First-principles data

Within DFT-HSE06, SrZrO2Te (P4mm) is found to have a calculated minimum direct band gap of 2.557 eV. Al$_{6}$SbAsTe$_{4}$ (C2/m, #12) was studied in DFT-r2SCAN, where its average volume per atom equals 23 Å³ per atom. AlAgCl$_{3}$Br (P1, #1) was studied in DFT-PBEsol, where its shear modulus (VRH average) equals 3.20 GPa, its modulus of elasticity (Hill average) equals 8.14 GPa, its ν (Hill average) equals 0.272, its longitudinal acoustic velocity (polycrystalline average) equals 1.831 km/s and its shear sound speed (polycrystalline) equals 1.024 km/s. ordered Sn$_{0.5}$Ge$_{0.3}$Si$_{0.2}$ (Cm, #8) was studied in HISS, where its calculated VBM–CBM gap equals 0.8 eV. Pb3CdSnTe5 (R3m) was studied in SG4 (remark: doubtful: the gap is so narrow that the bands may be inverted), where its harmonic mean of the directional hole effective masses equals 0.169 m_0. CoBa$_{3}$O$_{6}$ (C2/m, #12) was studied in DFT-HSE06, where its average volume per atom equals 16 Å³ per atom. IrNb$_{3}$ (Pm$\bar{3}$n, #223) ((001) in-plane biaxial strain of +1%) was studied in DFT (LDA), where its density of states within about 0.2 eV of the Fermi energy equals 0.703 states/eV per atom, its E(ε) − E(0) equals 5.435 meV atom⁻¹ and its average in-plane normal stress (+ tensile, − compressive) equals 5.200 GPa. As measured, Cu3N (cubic anti-ReO3, Pm-3m) has a highest zone-centre phonon of 629.1 cm⁻¹ (film, FTIR reflectivity and transmissivity). Cu$_{3}$N (P6$_{3}$22, #182) was studied in DFT-PBEsol (remark: without LO-TO splitting), where its highest Γ-point phonon frequency equals 523 cm⁻¹.